Calculated properties

3C-gallium(III) phosphide, Re substituting for Ga, 1 in 16
functional: DD-PBE0
calculated largest energy gap near the Fermi level: 1.261 eV
calculated energy of the lowest unoccupied state relative to the highest occupied state: 1.261 eV
observed: undoped GaP (zincblende, F-43m): band gap = 2.25 eV (indirect)

Ca8Cu3Ni in Pm
functional: PET-OMat-S (machine-learned potential)
speed of sound (shear waves, polycrystal): 2.123 km/s
θD from the mean sound velocity: 228.0 K

(10-10) MgPd3Cu2 surface in P-3m1, 11.1 Å film
functional: r2SCAN+SOC
density of states within about 0.2 eV of the Fermi energy: 0.258 states/eV per atom

Cs2BiCl5 in I4mm, neutral Cs self-interstitial, 32-atom cell, from the pure elements
functional: DFT-PBEsol
formation energy E_f: -0.80 eV

Rb2GeCl4Br2 in I4/mmm, neutral Rb-site vacancy, 36-atom cell, from the pure elements
functional: hybrid DFT (HSE06)
remark: doubtful: it includes the strain energy of another functional's geometry
formation energy E_f: 5.78 eV

TlAlMo2O8 (thallium aluminum molybdate) in P-3m1, neutral O-site vacancy (1-fold site), 36-atom cell
functional: HISS
remark: doubtful
calculated largest energy gap near the Fermi level: 3.190 eV

(001) Ti4W surface in P2_1/m, 20.7 Å film
functional: SevenNet-0 (machine-learned potential)
E_surf: 2.23 J/m^2

MgTe (magnesium telluride) in R3m, As substituting for Te (site 1 of 3), 1 in 21
functional: r2SCANh
calculated largest energy gap near the Fermi level: 2.369 eV
calculated energy of the lowest unoccupied state relative to the highest occupied state: 0.940 eV
total spin magnetic moment of the cell: 1 μB
highest spin moment of any atom: 0.309 μB
observed: undoped MgTe (F-43m): band gap = 3.5 eV (quoted in the Experimental column of Table 1)

Cu3AsTe4 in I-42m, neutral As-site vacancy, 32-atom cell, from the pure elements
functional: hybrid DFT (HSE06)
remark: doubtful: it includes the strain energy of another functional's geometry
formation energy E_f: 2.29 eV

In7GaP4As4 in Pmm2, neutral P self-interstitial, 32-atom cell
functional: DFT (LDA)
remark: doubtful: the moment doesn't fit the electron count, so bands are partly filled on this k-mesh
calculated energy of the lowest unoccupied state relative to the highest occupied state: 0.000 eV

Ba3Hf2ZrO9 in P-3m1
functional: DFT (r2SCAN)
a: 5.920 Å
c-axis length: 7.251 Å

LuScTa2O8 in C2, neutral Ta-site vacancy (site 1 of 2), 24-atom cell
functional: DFT (r2SCAN)
total spin magnetic moment of the cell: 5 μB
highest spin moment of any atom: 1.059 μB

HfPt4Se10 in P-3m1, neutral Se-site vacancy (site 3 of 5), 45-atom cell, from the pure elements
functional: PET-MAD-S 1.6 (machine-learned potential)
remark: doubtful: it includes the strain energy of another functional's geometry
formation energy E_f: 1.97 eV

YAgTe2 in P-3m1
functional: DFT-PBEsol
remark: doubtful: the gap is so narrow that the bands may be inverted
average electron effective mass: 0.33 m_0

(010) NbW2Mo3 surface in Cmmm, 9.5 Å film
functional: r2SCAN+SOC
E_surf: 4.18 J/m^2

Cd2GeSiP4 in I-4
functional: hybrid DFT (HSE06)
E_form: -0.21 eV per atom